Calculations on Li5Ni2Fe5O12 in C2, monoclinic with r2SCAN+U yield a formation energy of -1.81 eV per atom.
With PBEsol, we obtain for Ta3Rh in Pm-3n, cubic a formation energy of -0.33 eV per atom.
Calculations on ordered Sn0.5Si0.5O2 in Cmcm, orthorhombic with r²SCAN yield a formation energy of -2.33 eV per atom.
With r²SCAN, we obtain for Ni2Pt in I41/amd a formation energy of -0.10 eV per atom.
With r²SCAN, we obtain for HfGaGe in Cmcm, orthorhombic a formation energy of -0.49 eV per atom.
Calculations on PrPO4 in I41/amd, tetragonal with r²SCAN yield a formation energy of -3.21 eV per atom. Experiment gives PrPO4 (P21/c) a formation enthalpy of -1983 kJ/mol (powder, 298 K, oxide melt solution calorimetry).
With r²SCAN, we obtain for LaNi4Rh in Cmmm, orthorhombic a formation energy of -0.29 eV per atom.
Calculations on Mg2Ag6Ga in P42/mnm, tetragonal with LDA yield a formation energy of -0.18 eV per atom.
With r2SCANh, we obtain for Ag8Cu8Hg7MnGe8S32 in I-4, tetragonal a formation energy of -0.39 eV per atom.
Calculations on ilmenite-type ZnTiO3 in R-3, rhombohedral with rev-vdW-DF2 yield a formation energy of -2.55 eV per atom. In the lab, ZnTiO3 (R-3) shows a formation enthalpy of -309.1 kcal/mol (298 K).
Calculations on Al5As3S3 in Cm, monoclinic with HSE06+D3 yield a formation energy of -0.81 eV per atom.
Calculations on Li2GeO3 in Cmc21, orthorhombic with r²SCAN yield a formation energy of -2.13 eV per atom.
Calculations on Mg7CdGa16Te16Se16 in C2 with HSEsol yield a formation energy of -0.72 eV per atom.
Calculations on CsTm2Cu3Se5 in Cmcm with r2SCAN+rVV10 yield a formation energy of -1.31 eV per atom.
With HSE06, we obtain for Ba2Nb2O7 in Cmcm, orthorhombic a formation energy of -3.00 eV per atom.
With r2SCAN+rVV10, we obtain for Co5Ni in P-62m, hexagonal a formation energy of 0.01 eV per atom.
Calculations on BaAgZn in P63/mmc, hexagonal with r²SCAN yield a formation energy of -0.25 eV per atom.
With r2SCAN0, we obtain for Cs24LaPr7O24 in Cm a formation energy of -1.95 eV per atom.
Calculations on L21 ScNi2Ga with r²SCAN yield a formation energy of -0.56 eV per atom.
Calculations on FeCu in P4/mmm, tetragonal with r²SCAN yield a formation energy of 0.13 eV per atom. In the lab, FeCu (alloy, Fm-3m) shows a formation enthalpy of 25.99 kJ/mol (DSC heat of decomposition into Fe and Cu).
With r²SCAN, we obtain for In3Te2 in P-3m1, trigonal a formation energy of -0.24 eV per atom.
With r²SCAN, we obtain for Y4Ir2Pb5 in P2/m, monoclinic a formation energy of -0.64 eV per atom.
Calculations on BaAg9Zn2 in I41/amd, tetragonal with r²SCAN yield a formation energy of -0.10 eV per atom.
Calculations on AgGe3Te4 in Pm, monoclinic with r2SCAN+rVV10 yield a formation energy of -0.04 eV per atom.